{"compound": "LuPO3", "space_group": "R-3c, no. 167", "method": "r2SCAN meta-GGA", "mean atomic volume [Å^3/atom]": 12.9}
{"compound": "Ga2AlN3", "space_group": "I-4m2, no. 119", "method": "DFT (PBEsol)", "hole effective mass (harmonic mean over directions) [m_0]": 0.464, "VRH shear modulus G [GPa]": 109.3, "Young's modulus (Voigt–Reuss–Hill average) [GPa]": 275.8, "C11 [GPa]": 374.9, "C12 [GPa]": 54.14}
{"compound": "Sc2GaN3", "space_group": "Immm, no. 71", "method": "DFT (PBE)", "conduction-band effective mass [m_0]": 0.39}
{"compound": "TiSiC2", "space_group": "P3m1", "system": "+1.5% uniaxial strain along [11-20]", "method": "DFT (PBEsol)", "conduction-band effective mass [m_0]": 0.25}
{"compound": "AlYO3", "space_group": "P3m1", "method": "DFT (PBEsol)", "remark": "without LO-TO splitting", "highest optical phonon frequency at Γ [1/cm]": 730}
{"compound": "Sc4AgRh3", "space_group": "Im-3m, no. 229", "method": "DFT (PBEsol)", "longitudinal sound velocity vl (polycrystalline) [km/s]": 4.996, "polycrystalline transverse sound velocity [km/s]": 2.176, "Debye temperature (elastic) [K]": 285.1}
{"compound": "SiC", "space_group": "P3m1, no. 156", "system": "(0001) biaxial strain, ε = -1.5%", "experiment": "unstrained SiC (6-layer polytype, P63mc): hole mobility 90 cm²/(V s) (300 K, handbook's upper value for pure samples); unstrained SiC (phase not stated): electron mobility 400 cm²/(V s)", "method": "PBEsol on HSE06 bands+SOC", "isotropic average of the electron mobility at T = 300 K [cm²/(V s)]": 758.6, "mean electron mobility in the plane of strain at 300 K [cm²/(V s)]": 610.7, "electron mobility perpendicular to the strained plane at 300 K [cm²/(V s)]": 1054, "300 K hole mobility μp, avg. over crystal directions [cm²/(V s)]": 117.3, "in-plane averaged hole mobility μh (strained plane, T = 300 K) [cm²/(V s)]": 175.1, "μp normal to the strained plane at 300 K [cm²/(V s)]": 1.666}
{"compound": "ScAuGe", "space_group": "P63mc, no. 186", "system": "at p = 10 GPa", "method": "DFT (PBEsol)", "remark": "doubtful", "N(E) within ~0.2 eV of EF [states/eV per atom]": 0.200, "direction-averaged ρλ [10⁻¹⁶ Ω m²]": 52.76, "c-axis resistivity scaling figure of merit (ρ0λ) [10⁻¹⁶ Ω m²]": 48.49}
{"compound": "beta-AgI", "space_group": "P63mc, no. 186", "method": "DFT (PBEsol)", "lowest zone-center optical phonon frequency (negative if imaginary) [1/cm]": 19.28}
{"compound": "Ni3AgIn2", "space_group": "P-6m2, no. 187", "method": "DFT (PBEsol)", "lattice parameter a [Å]": 5.113, "lattice parameter c [Å]": 4.324, "ρ [g cm⁻³]": 8.713, "mean nearest-neighbour distance [Å]": 2.568}
{"compound": "HfZrCN", "space_group": "P3m1, no. 156", "method": "RPBE", "N(E) within ~0.2 eV of EF [states/eV per atom]": 0.320, "avg. Fermi velocity vF [10⁵ m/s]": 5.095}
{"compound": "ZnO", "system": "(0001) biaxial strain, ε = +1.2%", "experiment": "unstrained ZnO (wurtzite, P63mc): hole mass 0.59 m_e (single value)", "method": "r2SCAN meta-GGA", "hole effective mass (harmonic mean over directions) [m_0]": 0.552}
{"compound": "ScGaN2", "space_group": "P3m1, no. 156", "method": "RPBE", "mean atomic volume [Å^3/atom]": 13.5}
{"compound": "α-GeTe", "space_group": "R3m, no. 160", "system": "(0001) biaxial strain, ε = -1.6%", "experiment": "unstrained GeTe (Fm-3m): volume 27.16 Å³/atom (diffraction)", "method": "SCAN", "mean atomic volume [Å^3/atom]": 25.9}
{"compound": "hexagonal WC", "system": "under uniaxial strain of +2.4% in the [0001] direction, other dimensions fixed", "method": "MACE-MPA-0 (machine-learned potential)", "E_strained − E_unstrained [meV per atom]": 17.17, "σ (uniaxial, tension positive) [GPa]": 22.25}
{"compound": "TaCo2Al", "space_group": "P4/mmm, no. 123", "method": "r2SCAN meta-GGA", "formation enthalpy [eV/atom]": -0.30}